Formula & Space group & Case & Method & Remark & Volume [Å³/atom] & measured \\
\hline
Se & P2$_{1}$ & - & r2SCAN+D3(BJ) & - & 28 & Se (P21/c): volume = 30.13 Å³/atom (diffraction) \\
Mo$_{5}$AlTiTa & I4mm & - & r2SCAN+SOC & - & 16 & - \\
Ag$_{2}$Mn$_{3}$Rh & Amm2 & - & HSE06 & not the ground state & 17 & - \\
Al$_{3}$Ga$_{5}$Se$_{5}$S$_{3}$ & P3m1 & -0.75% uniaxial deformation along [1-100] & SevenNet-l3i5+D3(BJ) (machine-learned potential) & - & 23 & - \\
Sn2PtS3Se3 & P3m1 & -1.6% biaxial strain in the (0001) plane & MACE-MPA-0+D3(BJ) (machine-learned potential) & - & 22 & - \\
SrPtGe & P213 & - & MACE-MPA-0 (machine-learned potential) & - & 25 & - \\
GaTlCl$_{6}$ & C2 & - & LDA & - & 24 & - \\
RhZnF$_{6}$ & R-3 & - & PET-OMat-S (machine-learned potential) & - & 13 & - \\
SnCoAu$_{2}$ & P4/mmm & - & r2SCAN & - & 18 & - \\
CrTe$_{2}$ & Pnnm & - & PBEsol & not the ground state & 23 & - \\
Sc$_{2}$BC$_{2}$ & I4/mmm & biaxially strained by +1.5% in the (001) plane & LDA & - & 12 & - \\
PbLi$_{2}$GeS$_{3}$Se & Cmm2 & ordered Cm structure with 44% unlike-atom pairs & PBEsol & doubtful: it relaxed to a cell whose proportions differ from the given one's by over 8% & 21 & - \\